Measurements on CsPbCl3 (Pm-3m) find a volume of 35.22 Å³/atom (diffraction).
Q: What does PBEsol give for cubic CsPbCl$_{3}$ (space group Pm$\bar{3}$m)?
A: The V/N is 35.2 Å³ per atom.

Task: estimate the MACE-MPA-0 (machine-learned potential) result for Fe$_{2}$SbTe (space group P$\bar{6}$m2).
Answer: V/N 17.7 Å³ per atom

Task: estimate the SevenNet-0 (machine-learned potential) result for LaYLuAlO$_{6}$ (space group R3) (2 + 2 superlattice).
Answer: V/N 13.6 Å³ per atom

Q: What does MACE-MPA-0 (machine-learned potential) give for ordered In$_{0.5}$Al$_{0.5}$P$_{0.5}$As$_{0.5}$ (space group Pm)?
A: The V/N is 24.8 Å³ per atom.

Q: What does rev-vdW-DF2 give for SnPtSe$_{2}$S$_{2}$ (space group P2/m) (4 + 4 superlattice)?
A: The V/N is 22.4 Å³ per atom.

Q: What does LDA give for RuIr (space group P4/mmm) (1 + 1 superlattice)?
A: The V/N is 13.5 Å³ per atom.

Q: What does LAK give for In$_{2}$NAs (space group P3m1)?
A: The V/N is 22.5 Å³ per atom.

Task: estimate the PBE result for ordered MgSe$_{0.5}$S$_{0.5}$ (space group P4/mmm) (1 + 1 superlattice).
Answer: V/N 19.9 Å³ per atom

Q: What does LDA give for ordered Sn$_{0.125}$Ge$_{0.125}$Si$_{0.75}$ (space group P3m1) (1 + 1 superlattice)?
A: The V/N is 21.3 Å³ per atom.

Q: What does r2SCAN give for NaAgCl$_{2}$ (space group P4/mmm) (1 + 1 superlattice)?
A: The V/N is 21.4 Å³ per atom.

As measured, K2PtS2 (Immm) has a volume of 23.82 Å³/atom (diffraction).
Task: estimate the PET-MAD-S 1.6 (machine-learned potential) result for K$_{2}$PtS$_{2}$ (space group Immm).
Answer: V/N 24.2 Å³ per atom

Task: estimate the PET-OMAD-S (machine-learned potential) result for HfIn (space group Pnma).
Answer: V/N 21.9 Å³ per atom

Q: What does MACE-MPA-0 (machine-learned potential) give for CdHg2Zn3Se3S3 (space group Cm) (2 + 2 superlattice)?
A: The V/N is 25.2 Å³ per atom.

Q: What does optB88-vdW give for HfSn3Se8 (space group Cm)?
A: The V/N is 27.3 Å³ per atom.

Q: What does PBEsol give for ordered Hg$_{0.5}$Zn$_{0.5}$Te$_{0.25}$S$_{0.25}$Se$_{0.5}$ (space group R3m) (1 + 1 superlattice)?
A: The V/N is 26.0 Å³ per atom.

Task: estimate the PBEsol result for TiSnO4 (space group P-421m) (4 + 4 superlattice).
Answer: V/N 11.3 Å³ per atom

Q: What does MACE-MPA-0 (machine-learned potential) give for LaYSc$_{2}$O$_{6}$ (space group P$\bar{6}$m2) (2 + 2 superlattice)?
A: The V/N is 14.5 Å³ per atom.

Q: What does PBEsol give for In3GaAl2Sb6 (space group P-4m2)?
A: The V/N is 31.7 Å³ per atom.

Task: estimate the LDA result for HfCo$_{2}$Si (space group P4/mmm).
Answer: V/N 12.2 Å³ per atom

Task: estimate the r²SCAN+D3(BJ) result for ordered BeBr$_{1.5}$Cl$_{0.5}$ (space group Cm).
Answer: V/N 25.4 Å³ per atom

Task: estimate the Stillinger-Weber (force field) result for ordered Cd$_{0.75}$Zn$_{0.25}$S$_{0.5}$Te$_{0.25}$Se$_{0.25}$ (space group Pm) (2 + 2 superlattice).
Answer: V/N 26.2 Å³ per atom

In experiments on ZnO (P63mc), the volume is 11.80 Å³/atom (diffraction).
Task: estimate the PET-MAD-S 1.6 (machine-learned potential) result for ZnO (space group F$\bar{4}$3m).
Answer: V/N 11.8 Å³ per atom

Task: estimate the PET-OMAD-S (machine-learned potential) result for Hf$_{2}$Ti$_{2}$CN (space group P2) (2 + 2 superlattice).
Answer: V/N 14.3 Å³ per atom

Q: What does PBE+D3(BJ) give for WMoS4 (space group P-6m2)?
A: The V/N is 17.3 Å³ per atom.